compound & space group & functional & remark & formation energy from the elements [eV/atom] & lab value \\
\hline
rhombohedral C5 Pb2 Si3 & R3m & DFT-PBE & - & 0.7 & - \\
monoclinic Cd3 Ni3 S4 & Pm & DFT (r2SCAN) & doubtful: it includes the strain energy of another functional's geometry & -0.4 & - \\
VWCAs & R3m & PW91 & doubtful: it includes the strain energy of another functional's geometry & -0.2 & - \\
rhombohedral MnTe (manganese telluride) & R$\bar{3}$m & DFT (LDA) & doubtful: it includes the strain energy of another functional's geometry & 0.3 & MnTe (P63/mmc): formation enthalpy = -109 kJ/mol, or -0.563 eV per atom (at 298 K, from electromotive forces at 300–450 K) \\
monoclinic Al1 Cu3 Ni2 & Pm & DFT-PBEsol & doubtful: it includes the strain energy of another functional's geometry & 0.0 & - \\
cubic perovskite rubidium lead iodide & - & PET-OMat-S (machine-learned potential) & - & -1.1 & - \\
monoclinic O7 Sc1 Si2 Y1 & C2/m & WC & doubtful: it includes the strain energy of another functional's geometry & -3.3 & - \\
tetragonal H2 S1 Si1 & P4/mmm & DFT-PBE & - & 0.2 & - \\